Calculated properties

[PET-MAD-S 1.6 (machine-learned potential)] wurtzite BP (P6_3mc): volume = 12 Å³/atom; vs observed: BP (F-43m): volume 11.68 Å³/atom (diffraction)
[PET-OMat-S (machine-learned potential)] CoNi3Ge2Si2 (Pm), +1% uniaxial strain along [001]: volume = 13 Å³/atom